Experimentally, C2Eu (I4/mmm) has a saturation moment per atom of 2.333 μB (magnetization). We ran rMS-RPBEl on C2Eu [C2/c] and found that its net magnetic moment μ is 2.28 μB/atom.

We ran PBEsol on Pd2CuSn [P4/mmm] and found that its enthalpy of formation is -0.40 eV/atom.

We ran SevenNet-0 (machine-learned potential) on Bi2Se7Sr2 [Imma] (remark: without LO-TO splitting) and found that its highest phonon wavenumber at q = 0 (without LO–TO splitting) is 163 cm-1.

We ran HSE06 on AsBa3Br2Cl [P4/mmm] and found that its computed energy gap is 1.59 eV.

When C5H5ClIAs [P21/m] is calculated with rVV10 (remark: without LO-TO splitting), the highest phonon wavenumber at q = 0 (without LO–TO splitting) is 3101 cm-1.

We ran MACE-MPA-0 (machine-learned potential) on Co6SbSi [P4/mmm] and found that its elastic constant C44 is 97.83 GPa, its VRH Poisson's ratio is 0.338, its longitudinal acoustic velocity (polycrystalline average) is 5.462 km/s, its transverse wave speed cT in a polycrystalline solid is 2.699 km/s and its θD from the mean sound velocity is 397.9 K.

We ran r2SCAN on Cu2K2Se4Ti [C222] and found that its enthalpy of formation is -1.12 eV/atom.

When Ca2Sb2Sr2Te [I4/mmm] is calculated with BEEF-vdW, the directionally averaged hole effective mass (harmonic mean) is 0.249 m₀.

We ran HSE06+D3(BJ) on S2Si [P63/mmc] and found that its computed lowest direct bandgap is 1.288 eV.

We ran PBEsol+D3(BJ) on ordered In0.5Al0.5S0.25Te0.75 [P3m1] (+2% biaxial strain in the (0001) plane, other dimensions held) and found that its conduction-band effective mass is 0.17 m₀.

When CrTeBr [C2/m] is calculated with HSE06 (remark: doubtful: it includes the strain energy of another functional's geometry), the enthalpy of formation is -0.80 eV/atom.

When C12H10Cl2ZnN2O4 [P-1] (+1.5% uniaxial strain along [100]) is calculated with rVV10, the volume is 10.5 A^3/atom.

When NbSn4 [I-42m] is calculated with r2SCAN, the enthalpy of formation is 0.08 eV/atom.

We ran HSE06 on BaCuLuS3 [Cmcm] and found that its computed energy gap is 2.11 eV.

When C2GaMo3 [P63/mmc] is calculated with RPA@r²SCAN, the enthalpy of formation is -0.05 eV/atom.

When NSbSr2Zn [P21/m] is calculated with N12-SX, the computed energy gap is 0.89 eV.